formula	space group	system	method	remark	result	measured
Y2ClF (11-20) surface	R3m	slab thickness = 7.4 Å	LDA	-	electron affinity χ 2.44 eV	-
CsZnBAsPO8	P1	-	r²SCAN	-	computed bandgap energy 4.85 eV	-
wolframite InTaO4	-	V_{In}^{0}, pure-element reservoirs, 24-atom supercell	r²SCAN	doubtful: it includes the strain energy of another functional's geometry	formation energy E_f 10.28 eV	-
TaSiC2	P6_3mc	Sb_{Ta}, dopant: Sb, 12.5%	GGA-PBEsol	-	D(E) averaged from about 0.4 eV below to about 0.4 eV above EF 0.358 states/eV per atom	-
TaGe2	-	(0001) film, ca. 9 Å thick	BLYP	-	D(E) averaged from about 0.2 eV below to about 0.2 eV above EF 0.686 states/eV per atom	-
CoCu4	C2/m	-	PET-OMat-S (machine-learned potential)	-	Hill shear modulus 58.79 GPa; VRH Young's modulus 156.3 GPa; Poisson's ratio (Voigt–Reuss–Hill average) 0.329; polycrystalline P-wave velocity 5.078 km s⁻¹; speed of sound (shear waves, polycrystal) 2.561 km s⁻¹; ΘD (elastic) 377.6 K	-
Ni3IrGe2Si2	I4mm	(100) surface, 6.9 Å film	r²SCAN	-	D(E) averaged from about 0.2 eV below to about 0.2 eV above EF 0.481 states/eV per atom	-
ordered Mg0.5Zn0.5O (11-20) surface	R-3m	slab thickness = 7.5 Å	GGA-PBE	-	IP 4.75 eV	-
Li2AgBr3 (010) surface	C2/m	slab thickness = 6.0 Å	PBE+D3	-	surface energy per unit area 0.45 J m⁻²	-
LiAuSn2	P-3m1	In_{Li}, sublattice concentration 1/9	PET-OMat-S (machine-learned potential)	-	substitution energy 0.79 eV	-
Y4InAlN6	P3m1	V_{N}^{0} (site 4 of 6), pure-element reservoirs, 36-atom supercell	PET-OMat-S (machine-learned potential)	-	formation energy E_f 3.00 eV	-
sulvanite-type Cu3TaS4	-	-	GGA-PBE	-	computed bandgap energy 1.91 eV	band gap = 2.83 eV (powder, optical spectroscopy)
IrCoCdSi (110) surface	P4mm	slab thickness = 4.0 Å	r²SCAN	doubtful: it includes the strain energy of another functional's geometry	surface energy per unit area 1.56 J m⁻²	-
ScCd3	P6_3/mmc	Cd_{Sc}^{0}, cadmium-rich, 24 atoms/cell	GGA-PBE	doubtful: it includes the strain energy of another functional's geometry	formation energy E_f 0.43 eV	-
GdPd2P2 (100) surface	I4/mmm	slab thickness = 4.1 Å	SevenNet-0 (machine-learned potential)	-	surface energy per unit area 0.88 J m⁻²	-
AlVC2	P3m1	(11-20) surface, 5.1 Å film	GGA-PBE	-	workfunction 4.08 eV	-
BiSb3Te6	Cm	neutral Te vacancy (site 4 of 6), 30-atom cell, from the pure elements	MACE-MPA-0 (machine-learned potential)	doubtful: it includes the strain energy of another functional's geometry	formation energy E_f 0.57 eV	-
HfTiN2Cl2	Pmm2	-	PBE+D3(BJ)	doubtful	mean clamped-ion dielectric constant 6.873	-
PdSe2	Pa-3	Br_{Se}, sublattice concentration 1/16	GGA-PBEsol	-	substitution energy 0.16 eV	-
NaLiTaNbO6	R3	-	GGA-PBE	-	lattice parameter a 5.389 Å; c 13.94 Å	-
RuCuAl4	I422	(100) surface, 8.9 Å film	GGA-PBEsol	-	average nearest-neighbor distance 2.502 Å; film thickness (nucleus to nucleus) 7.365 Å; shortest nearest-neighbor distance 2.478 Å	-
NbMoN2	P-3m1	Mn substituting for Mo, 1 in 8	GGA-PBEsol	-	lattice parameter a 2.926 Å; c 10.91 Å; average bond length at the dopant site (6 nearest neighbors) 2.207 Å; relative change in volume per atom -0.304 %	-
α-Sn	Fd-3m	-	r²SCAN	-	Poisson's ratio (Voigt–Reuss–Hill average) 0.256; polycrystalline P-wave velocity 3.701 km s⁻¹; speed of sound (shear waves, polycrystal) 2.120 km s⁻¹; ΘD (elastic) 213.6 K	Debye temperature = 210 K (gray, calorimetric, low-temperature limit); Sn (I41/amd): longitudinal speed of sound = 3.3 km/s (isotropic), transverse speed of sound = 1.7 km/s (isotropic); Sn (tetragonal, I41/amd): Poisson's ratio = 0.33 (298 K)
ordered AlTe0.5Se0.5	R3m	-	PBE+SOC	-	computed minimum direct band gap 1.186 eV	-
Pt3Ni4 (100) surface	C2/m	slab thickness = 16.0 Å	r²SCAN	-	computed bandgap energy 0.00 eV	-
ZrTa2C3	P-3m1	-	MACE-MPA-0 (machine-learned potential)	-	formation enthalpy -0.77 eV/atom	-
AgTe3	Im-3m	-	revPBE+D3(BJ)	-	average volume per atom 27.3 Å3/atom	AgTe3 (R3m): volume = 28.44 Å³/atom (diffraction)
CoNiGeSi	Pmm2	-	PET-OMat-S (machine-learned potential)	doubtful: it relaxed to a cell whose proportions differ from the given one's by over 8%	formation enthalpy -0.28 eV/atom	-
WTiC2	R-3m	(10-10) surface, 4.4 Å film	GGA-PBEsol	doubtful: it includes the strain energy of another functional's geometry	surface energy per unit area 3.90 J m⁻²	-
PtNiGeSi	P2_1	-	GGA-PBE	-	formation enthalpy -0.31 eV/atom	-
L10 NiFe (101) surface	-	slab thickness = 16.5 Å	GGA-PBE	-	average nearest-neighbor distance 2.492 Å; film thickness (nucleus to nucleus) 14.35 Å; shortest nearest-neighbor distance 2.474 Å	-
HfSnS4	P3m1	In_{Hf}, sublattice concentration 1/4	rev-vdW-DF2	-	substitution energy 4.67 eV	-